First-principles data

[rVV10] galena (lead sulfide): volume = 27.4 Å³ per atom [observed: volume = 26.15 Å³/atom (diffraction)]
[HSE06] A15 Nb3Si: density of states within about 0.2 eV of the Fermi level = 1.072 states/eV per atom
[optB88-vdW] SrCu in R-3m, -3% axial strain in the [0001] direction (remark: without LO-TO splitting): highest zone-center phonon frequency = 174 cm⁻¹
[r2SCAN] Mg6Ga3SiGe2 in C2: calculated band gap = 0.00 eV
[LDA+U] Mg2CdZnTe4 in P-4m2 (remark: without LO-TO splitting): highest zone-center phonon frequency = 293 cm⁻¹
[r2SCAN] vacancy-ordered double perovskite rubidium hexabromostannate in Fm-3m, (001) in-plane biaxial strain of +2.25%, no out-of-plane cell relaxation: mean distance to the nearest neighbour = 2.898 Å, shortest distance from Br to its first shell of neighbours = 2.622 Å, longest distance from Br to its first shell of neighbours = 2.632 Å
[AM05] HfTi2Mo in Immm (remark: doubtful: it includes the strain energy of another functional's geometry): formation energy = -0.05 eV per atom
[r2SCAN] pyrite-type nickel diphosphide: bulk modulus = 156 GPa
[LDA] PbSbTe3 in P21/m: formation energy = -0.14 eV per atom
[HSE06+D3(BJ)] V2CdCl6 in C2/m (remark: not the ground state; doubtful): hole mass (harmonic mean over directions) = 5.871 m_e
[r2SCAN+D3(BJ)] TlGaSSe in P63mc, (0001)-plane biaxial strain: +2.4% (remark: without LO-TO splitting): highest zone-center phonon frequency = 274 cm⁻¹
[PET-MAD-S 1.6 (machine-learned potential)] RbAgZrF6 in P312: volume = 20.2 Å³ per atom
[HISS] YRuGa in P-62m: volume = 18.2 Å³ per atom
[r2SCAN] MgZrIrCo in F-43m: lattice constant a = 6.279 Å, density = 9.840 g/cm³, mean distance to the nearest neighbour = 2.719 Å, shortest distance from Zr to its first shell of neighbours = 2.719 Å, longest distance from Zr to its first shell of neighbours = 2.719 Å
[r2SCAN] NiCuTe in F-43m: lattice constant a = 5.825 Å, density = 8.394 g/cm³, mean distance to the nearest neighbour = 2.522 Å, shortest distance from Ni to its first shell of neighbours = 2.522 Å, longest distance from Ni to its first shell of neighbours = 2.522 Å
[SevenNet-l3i5 (machine-learned potential)] CoPt2Ni in P2/m, +2.4% biaxial strain in the (001) plane: energy relative to the unstrained cell = 17.75 meV/atom, mean in-plane stress, positive in tension = 8.127 GPa